Calculated properties

According to PBE+D3, CdI2-type CoBr2 (remark: D3 may have made this false) has a volume of 23.7 Å³ per atom.

Experimentally, Ba2BiFeS5 (Pnma) has a band gap of 1.28 eV (orthorhombic Pnma, powder, UV-vis-NIR absorption). At the HSE06+D3 level, orthorhombic Ba2BiFeS5 in Pnma, no. 62 shows a calculated least direct gap of 2.18 eV.

Measurements on Fe2MnSi (Fm-3m) find a = 5.669 Å (X-ray diffraction). At the rVV10 level, L21 Fe2MnSi shows a lattice constant a of 5.609 Å.

Experiment gives CsYCdSe3 (Cmcm) an optical gap of 2.54 eV (for light along the 11.1 Å axis, at an unstated temperature, by optical absorption, on a single crystal). According to G0W0@PBE, orthorhombic CsYCdSe3 in Cmcm, no. 63 (after r2SCAN+rVV10 structural relaxation) has a calculated band gap of 3.45 eV.

At the BLYP level, Heusler Ru2HfSn in Fm-3m shows an energy of formation of -0.48 eV per atom.

Experimentally, BaI2 (Pnma) has a formation enthalpy of -605 kJ/mol (298 K). At the r2SCAN-L level, PbCl2-type BaI2 shows an energy of formation of -2.00 eV per atom.

At the RPBE level, monoclinic Bi7O5F11 in C2, no. 5 shows an energy of formation of -1.92 eV per atom.

Measurements on ReB2 (P63/mmc) find a = 2.899 Å (hexagonal ReB2, synchrotron powder XRD). At the r2SCAN+rVV10 level, hexagonal ReB2 in P63/mmc shows a lattice constant a of 2.898 Å and a lattice constant c of 7.456 Å.

At the DFT-HSE06 level, orthorhombic Ni3(BO3)2 in Pnnm, no. 58 (remark: in its own antiferromagnetic order) shows a net moment of 0.00 μB per atom.

At the r2SCAN0 level, triclinic Hg7InS6Cl5 in P-1, no. 2 shows an energy of formation of -0.66 eV per atom.

Experiment gives PtSi (Pnma) a volume of 14.79 Å³/atom (diffraction). According to revPBE+D3, orthorhombic PtSi has a volume of 14.6 Å³ per atom.

In the lab, BaMoO4 (I41/a) shows a = 5.56, c = 12.76 Å (scheelite). According to r2SCAN+D3, scheelite-type BaMoO4 in I41/a has a lattice constant a of 5.595 Å and a lattice constant c of 12.689 Å.

At the r2SCAN+D4 level, PrAlO3 in R-3c shows a bulk modulus of 209 GPa.

Experimentally, MnPS3 (C2/m) has an optical gap of 3.0 eV (monoclinic). At the G0W0@r2SCAN level, MnPS3 in C2/m (on the r2SCAN+rVV10 structure) shows a calculated band gap of 3.12 eV.

According to r2SCAN, corrected for spin-orbit coupling, hexagonal YbAgGe in P-62m, no. 189 has an energy of formation of -0.59 eV per atom.

Experiment gives LaSi2 (I41/amd) a band gap of 0 eV (tetragonal, a metal, no gap). At the r2SCAN+D4 level, α-ThSi2-type LaSi2 shows a calculated band gap of 0.00 eV.

In the lab, MgB2 (P6/mmm) shows a = 3.086, c = 3.521 Å (hexagonal, P6/mmm, powder, 300 K, diffraction). According to DFT-HSE06, AlB2-type MgB2 has a lattice constant a of 3.072 Å and a lattice constant c of 3.494 Å.

Experimentally, Eu2ZnGe2OS6 (P-421m) has a band gap of 2.35 eV (powder, diffuse reflectance). According to r2SCANh, tetragonal Eu2ZnGe2OS6 in P-421m, no. 113 has a calculated band gap of 1.19 eV.

At the PET-OMat (a learned potential that was trained on PBE), at its own relaxed structure and not DFT's level, sphalerite-type CuF shows a volume of 14.3 Å³ per atom.

According to DFT-r2SCAN, Rh2TiSn in I4/mmm has a volume of 15.5 Å³ per atom.

Experimentally, NaSbS2 (C2/c) has an optical gap of 1.73 eV (at room temperature, by diffuse reflectance, on a powder). According to PBEsol-1/2, α-NaSbS2 (r2SCAN-optimized structure) has a calculated band gap of 1.81 eV.

In the lab, ThOSe (P4/nmm) shows a = 4.038, c = 7.019 Å (PbFCl type, X-ray diffraction). At the DFT (LDA) level, tetragonal ThOSe in P4/nmm, no. 129 shows a lattice constant a of 3.975 Å and a lattice constant c of 6.929 Å.

According to r2SCAN+D3, tremolite Ca2Mg5Si8O22(OH)2 has a calculated least direct gap of 5.85 eV.

Experiment gives HgSO4 (Pmn21) a formation enthalpy of -707.4 kJ/mol, or -1.222 eV/atom (powder, standard thermochemical table). According to SCAN, orthorhombic HgSO4 in Pmn21, no. 31 has an energy of formation of -1.13 eV per atom.

Measurements on CaAlSiN3 (alloy, Cmc21) find a band gap of 5.0 eV. At the DFT-HSE06 level, monoclinic CaAlSiN3 in Cc, no. 9 shows a calculated least direct gap of 4.77 eV.

When As2Te3 (C2/m) is measured, the volume is 28.25 Å³/atom (diffraction). At the OFR2 level, alpha-As2Te3 shows a volume of 28.5 Å³ per atom.

According to SCAN, MoPt2-type VPt2 has a spin moment of V of 0.98 μB.

According to BLYP, tetragonal LiGdF4 in I41/a, no. 88 has an isotropic shear modulus of 30.8 GPa, an isotropic Young's modulus of 80.9 GPa, an isotropic Poisson's ratio of 0.312, an elastic constant C11 of 105 GPa, an elastic constant C12 of 46.3 GPa and an elastic constant C13 of 53.6 GPa.

In the lab, Sc5Ga3 (P63/mcm) shows a = 8.067, c = 6.036 Å (Si3Mn5 type). According to r2SCANh, hexagonal Sc5Ga3 in P63/mcm, no. 193 has a lattice constant a of 8.068 Å and a lattice constant c of 5.978 Å.

Experiment gives Mo3Ga (Pm-3n) a = 4.945 Å (300 K, diffraction). At the r2SCAN-L level, A15 Mo3Ga shows a lattice constant a of 4.957 Å.

As measured, GaSb (F-43m) has a zone-centre TO phonon of 231 cm⁻¹ (zincblende, single crystal, 300 K, Raman scattering). According to BEEF-vdW, zinc-blende GaSb in F-43m has a TO phonon at Γ of 205 cm⁻¹.

At the vdW-DF2 level, orthorhombic perovskite ScAlO3 shows a calculated least direct gap of 4.56 eV.